- FeTiTaO6 in P42nm: HSE magnetic moment 0.00 μB per atom
- Ag2WO4 (silver tungsten oxide) in P-1, no. 2: HSE calculated electronic band gap 2.99 eV [measured: Ag2WO4 (Fd-3m): band gap = 3.21 eV (powder, diffuse reflectance)]
- Pt9Tb2Ge3 in C2/c, no. 15: r²SCAN minimum anti-site pair energy 1.07 eV
- GaMn3C in Pm-3m, no. 221: r²SCAN largest local moment 3.07 μB, saturation magnetization 0.00 T, magnitude of the spin polarisation of the Fermi-level density of states 0.00 %, energy advantage of parallel spin alignment over the best alternative arrangement -16 meV per magnetic atom [measured: ordered moment = 1.8 μB (cubic perovskite type, for Mn, 4.2 K, antiferromagnetic state, neutron diffraction), saturation moment per atom = 0.852 μB (cubic perovskite, ferromagnetic cubic phase)]
- MoTiN2 in P6_3/mmc, no. 194: r²SCAN calculated density 7.27 g/cc, energy above the convex hull of competing phases 125 meV per atom, cohesive energy per atom 6.09 eV atom⁻¹, density of states at the Fermi level 0.43 per eV per atom
- BiMg2O6As in Cmcm, no. 63: HSE06 with spin-orbit coupling where it matters, over all directions electron effective mass 1.06 m_e
- Ag2Zn2F7 in Fd-3m: r²SCAN formation energy from the elements -1.99 eV atom⁻¹
- Ta2MoN2 in I4/mmm: r²SCAN shear modulus μ 177 GPa, Young modulus 451 GPa
- Sn2Ta in Fddd, no. 70: r²SCAN magnetic moment 0.00 μB per atom
- BaAl2Si2O8 (barium aluminosilicate) in P-3, no. 147: r²SCAN atomic volume 14.6 A^3/atom [measured: BaAl2Si2O8 (P21/c): volume = 14.31 Å³/atom (diffraction)]
- TiSc15Mg8O32 in R-3m, no. 166: PBE0 (remark: the magnetic order is undecided) largest local moment 0.68 μB, saturation magnetization 0.02 T
- YMn2O5 in Pbam: r²SCAN+U formation energy from the elements -2.67 eV atom⁻¹